crystal	space group	case	functional	remark	result	experiment
TiNi (010) surface	P2_1/m	11.9 Å thin film	PET-OMat-S (machine-learned potential)	-	surface energy 2.0 J/m2	-
MnCrO4	P2_1/m	nitrogen-for-oxygen substitution (NO) (next to 2 Cr and 1 Mn), 12.5% N doping	WC	-	net spin moment of the cell 9 μB; largest spin moment on one atom 2.683 μB	-
FeB-type TiSi	-	-	GGA-PBE	-	energy of formation -0.8 eV/atom	formation enthalpy = -39.2 kcal/mol, or -0.85 eV/atom (orthorhombic)
Au2Th	P6/mmm	neutral gold antisite on the thorium site (AuTh), supercell of 36 atoms	r2SCAN meta-GGA	-	density of states within about 0.4 eV of the Fermi level 0.635 states/eV per atom	-
orthorhombic WTe2	-	isolated sheet, 2-layer	DFT-LDA	-	work function 4.6 eV	WTe2 (Pmn21): work function = 4.9 eV ((001) face, laser ARPES)
high-temperature LaBO3 (010) surface	-	5.1 Å thin film	HSE06@PBE	-	electron affinity 1.8 eV	-
CrMoW2N4	P-3m1	-	LAK	doubtful	density of states within about 0.4 eV of the Fermi level 0.443 states/eV per atom	-
AuPd (100) surface	P4/nmm	7.2 Å thin film	DFT-LDA	doubtful: it includes the strain energy of another functional's geometry	surface energy 1.9 J/m2	-
Hf4Sn2SiGeO16	P-4m2	-	GGA-PBE	-	mean electron mass 0.50 m_e	-
BiSi2NbO8 (100) surface	I-4m2	3.4 Å thin film	GGA-PBE	-	surface energy 0.6 J/m2	-
InTe	P6_3/mmc	isolated sheet, 2-layer	PBE+D3	-	cleavage energy 0.3 J/m2	-
Li2CdGeO4	C2221	neutral Cd vacancy, 32-atom cell	RPBE+D3	-	net spin moment of the cell 2 μB; largest spin moment on one atom 0.275 μB	-
WNbSe4	Cm	-	DFT-LDA	-	density of states within about 0.2 eV of the Fermi level 0.503 states/eV per atom	-
TaHfSe4	P2/m	isolated sheet, 1-layer-thick film	GGA-PBEsol	-	work function 4.9 eV	-
ordered GaSe0.5S0.5	R3m	isolated sheet, 4-layer	HSE06@PBE	-	calculated band gap 1.9 eV	-
LaBiAl2O6	R3	-	GGA-PBEsol	-	energy of formation -2.8 eV/atom	-
anatase TiO2 (110) surface	-	6.7 Å thin film	r2SCAN meta-GGA	doubtful: it includes the strain energy of another functional's geometry	surface energy 1.5 J/m2	TiO2 (anatase, I41/amd): mean surface energy = 0.74 J/m² (anhydrous surface)
HfBa2O4 (001) surface	I4/mmm	20.4 Å thin film	HSE06@PBE	-	calculated smallest direct gap 4.227 eV	-
ZrHfC	Pmn2_1	-	PET-OMat-S (machine-learned potential)	-	bulk modulus 164 GPa	-
In3AsSb2 (010) surface	Imm2	20.7 Å thin film	GGA-PBE	-	electron affinity 4.5 eV	-
alpha-CdSO4 (100) surface	-	13.2 Å thin film	GGA-PBE	-	electron affinity 4.9 eV	-
Pb3Sn9O16	C222	-	GGA-PBEsol	-	shear modulus (Hill average) 14.28 GPa; Young's modulus (Hill average) 39.15 GPa; highest zone-centre vibration of the computed cell 571.7 cm⁻¹; energy of mixing from Pb3O4 and Sn3O4 in the P42/mbc structure 164.7 meV/atom; Poisson's ratio (Hill average) 0.371; longitudinal speed of sound in a polycrystal 3.240 km/s	-
HfWIr2O8	Pmmm	-	DFT-LDA	-	energy of formation -2.2 eV/atom	-
WP2 (010) surface	Cmc2_1	16.6 Å thin film	DFT-LDA	-	surface energy 1.8 J/m2	-